Compound	Symmetry	System	Theory	Volume [Å^3/atom]	expt.
rhombohedral Pb2ZrSnO6	R3m, No. 160	-1.6% (0001) biaxial strain	MACE-MPA-0 (machine-learned potential)	15	-
trigonal ordered AlP0.5As0.5	P3m1, No. 156	-	PET-OMAD-S (machine-learned potential)	22	-
Sn2Ge5Si	P3m1	-	DFT-PBEsol	25	-
monoclinic AgScSSe	Cc, No. 9	-	DFT-PBEsol	25	-
HfTiO4	I41md	at 15 GPa	BLYP	11	-
trigonal MoSiC2	P3m1, No. 156	at 16 GPa	DFT-r2SCAN	11	-
trigonal NaMgFeF6	P-31c, No. 163	-	PBE+U	12	-
rock-salt YSe	Fm-3m	at 1.5 GPa	SCAN	23	YSe (Fm-3m) at ambient pressure: volume = 23.19 Å³/atom (diffraction)